Calculated properties

Y-Ag compound YAg (No. 63) / GGA-PBEsol (remark: without LO-TO splitting) / highest phonon wavenumber at q = 0 (without LO–TO splitting): 151 cm-1
Ti2TaMoNb2C6 (No. 5), -1% biaxial strain in the (001) plane / GGA-PBEsol (remark: without LO-TO splitting) / highest phonon wavenumber at q = 0 (without LO–TO splitting): 725 cm-1
Mg2SbH (P4/nmm) / GGA-PBEsol (remark: without LO-TO splitting) / highest phonon wavenumber at q = 0 (without LO–TO splitting): 1132 cm-1
Lu2S3 (lutetium sulfide) (No. 62) / r²SCAN+D3(BJ) (remark: without LO-TO splitting) / highest phonon wavenumber at q = 0 (without LO–TO splitting): 360 cm-1; vs measured: Lu2S3 (R-3c): highest zone-centre phonon = 312 cm⁻¹ (doped, highest Raman peak)
Mg2Al2S2Se3 (No. 164) / HSE06+D3 (remark: without LO-TO splitting) / highest phonon wavenumber at q = 0 (without LO–TO splitting): 583 cm-1
AcZn2VN4 (actinium zinc vanadium nitride) (No. 121) / GGA-PBEsol (remark: without LO-TO splitting) / highest phonon wavenumber at q = 0 (without LO–TO splitting): 778 cm-1
CaMgPd2Ge2 (P-3m1) / GGA-PBEsol (remark: without LO-TO splitting) / highest phonon wavenumber at q = 0 (without LO–TO splitting): 273 cm-1
PbPtWO6 (lead platinum tungsten oxide) (No. 149) / PET-OMAD-S (machine-learned potential) (remark: without LO-TO splitting) / highest phonon wavenumber at q = 0 (without LO–TO splitting): 753 cm-1
Ra2MgCaSe4 (P2/m), on the lattice of Ba2MgCaSe4 / GGA-PBEsol (remark: without LO-TO splitting) / highest phonon wavenumber at q = 0 (without LO–TO splitting): 224 cm-1
HfTiAl2 (P4/mmm), +3% shear strain between [001] and [110] / GGA-PBEsol (remark: without LO-TO splitting) / highest phonon wavenumber at q = 0 (without LO–TO splitting): 318 cm-1
K2SnGeBr6 (No. 146), on the lattice of Ag2SnGeBr6 / r²SCAN (remark: doubtful: this method may have relaxed the cell to another structure than the given one; without LO-TO splitting) / highest phonon wavenumber at q = 0 (without LO–TO splitting): 186 cm-1
Ca-Pd-Sn compound CaPdSn (No. 129) / SevenNet-l3i5 (machine-learned potential) (remark: without LO-TO splitting) / highest phonon wavenumber at q = 0 (without LO–TO splitting): 158 cm-1